Computed values

chromic oxide (#167) / HSE06 (remark: in its own antiferromagnetic order) / magnetic moment 0.00 μ_B/atom
caesium lithium sulphate (#62) / optB88-vdW / a-axis lattice constant 8.567 Å / length of lattice vector b 5.461 Å / c-axis lattice parameter 9.606 Å; vs measured: a = 8.82, b = 5.456, c = 9.456 Å (diffraction, on the paper's own axes)